{"formula": "NbWSe3Te", "sg": "P3m1", "case": "neutral Se vacancy defect (site 2 of 6), 48 atoms per supercell", "xc": "rev-vdW-DF2", "remark": "doubtful: the cells may differ in a second way, such as a distortion that only some of them made, so their differences needn't come from the stated change", "DOS near EF (about ±0.4 eV) [states/eV per atom]": 0.541}
{"formula": "La3Y2ScO9", "sg": "Cm", "case": "Zr at the Y position (site 2 of 2), sublattice concentration 1/4", "xc": "rMS-RPBEl", "computed largest eigenvalue gap in the neighborhood of the Fermi level [eV]": 3.308, "computed occupied-unoccupied gap [eV]": 0.631}
{"formula": "Bi2Se2Te", "sg": "Cm", "xc": "rev-vdW-DF2", "V/N [Å3/atom]": 30.8, "observed": "Bi2Se2Te (R-3m): volume 29.43 Å³/atom (diffraction)"}
{"formula": "Zn3Tl2Se6", "sg": "R3", "xc": "r2SCAN meta-GGA", "V/N [Å3/atom]": 26.1}
{"formula": "NiCuAl3", "sg": "P3m1", "xc": "DFT-LDA", "DOS near EF (about ±0.4 eV) [states/eV per atom]": 0.203}
{"formula": "Ag5Se", "sg": "P-62m", "case": "(10-10) surface, 4.4 Å film", "xc": "GGA-PBEsol", "DOS near EF (about ±0.2 eV) [states/eV per atom]": 0.395}
{"formula": "SrMgSi", "sg": "Pnma", "case": "(100) surface, 11.6 Å film", "xc": "r2SCAN meta-GGA", "work function [eV]": 4.21}
{"formula": "BaSiP2O8", "sg": "C2/m", "case": "Ga at the Si position, sublattice concentration 1/4", "xc": "vdW-DF2", "remark": "doubtful: it includes the strain energy of another functional's geometry", "ΔE_sub [eV]": 4.10}
{"formula": "RbKAg2Te2", "sg": "P-3m1", "case": "(11-20) surface, 7.1 Å film", "xc": "GGA-PBEsol", "computed minimum vertical band gap [eV]": 1.503}
{"formula": "Ag7Cu3", "sg": "Amm2", "xc": "r2SCAN+SOC", "DOS near EF (about ±0.2 eV) [states/eV per atom]": 0.259}
{"formula": "Ta2VO6", "sg": "P42/mnm", "case": "Ga substituting for V, 1 in 4", "xc": "BEEF-vdW", "remark": "not the ground state; doubtful: it includes the strain energy of another functional's geometry", "ΔE_sub [eV]": 1.97}
{"formula": "WSi4C5", "sg": "R3m", "xc": "GGA-PBEsol", "DOS near EF (about ±0.4 eV) [states/eV per atom]": 0.214}